Formula; Space group; measured; Method; Remark; Highest Γ-point phonon frequency [1/cm]
covellite CuS; P63/mmc; CuS (hexagonal covellite, P63/mmc): highest zone-centre phonon 471 cm⁻¹ (film, Raman spectroscopy); optB86b-vdW; without LO-TO splitting; 431
monoclinic lanthanum vanadate; -; highest zone-centre phonon 874.1 cm⁻¹ (monoclinic monazite, powder, 300 K, Raman spectroscopy); PBE+U; without LO-TO splitting; 862
perovskite potassium copper fluoride; #140; -; AM05; without LO-TO splitting; 464
rhombohedral Sb2Te3; R-3m; highest zone-centre phonon 165 cm⁻¹ (rhombohedral, Raman spectroscopy); BLYP; "it relaxed far from the starting structure; without LO-TO splitting"; 154
1T-zirconium disulfide; #164; highest zone-centre phonon 332.7 cm⁻¹ (1T trigonal (phase I), powder, Raman scattering); vdW-DF3-opt2; without LO-TO splitting; 321
zinc-blende mercury telluride; -; HgTe (zinc blende, F-43m): highest zone-centre phonon 116 cm⁻¹ (film, 1.5 K, resonant Raman scattering); revPBE+D3; without LO-TO splitting; 112
zinc-blende copper(I) iodide; -; highest zone-centre phonon 133 cm⁻¹ (single crystal, 80 K, Raman); B3LYP; without LO-TO splitting; 103
CsCl-type cesium bromide; #221; highest zone-centre phonon 76.39 cm⁻¹ (measured phonon dispersion); LDA; without LO-TO splitting; 82
NaNO2; Imm2; highest zone-centre phonon 1320 cm⁻¹ (ferroelectric, 298 K, A1 internal mode nu1, only TO modes listed); SCAN; without LO-TO splitting; 1362
ilmenite cobalt titanate; -; highest zone-centre phonon 695 cm⁻¹ (powder, Raman spectroscopy); HSE06+D3; "D3 may have made this false; without LO-TO splitting"; 728
rock-salt silver fluoride; #225; zone-centre TO phonon 5.1 THz (NaCl structure); PET-OMat, harmonic, on a structure that the potential relaxed and DFT didn't; without LO-TO splitting; 165
zinc-blende GaSb; F-43m; highest zone-centre phonon 225.6 cm⁻¹ (zinc blende, Raman scattering); BLYP; without LO-TO splitting; 193
SbSeI; Pnma; SbSeI (Pnma): highest zone-centre phonon 207 cm⁻¹ (film, Raman); PBE+D3; without LO-TO splitting; 206
rock-salt europium selenide; #225; zone-centre TO phonon 127 cm⁻¹ (face centered cubic); optB86b-vdW; without LO-TO splitting; 146
Mg2Si; Fm-3m; highest zone-centre phonon 267 cm⁻¹ (at 300 K); PET-OMat, harmonic, on a structure that the potential relaxed and DFT didn't; without LO-TO splitting; 276
indium monotelluride (InTe); #225; -; PBE0; without LO-TO splitting; 80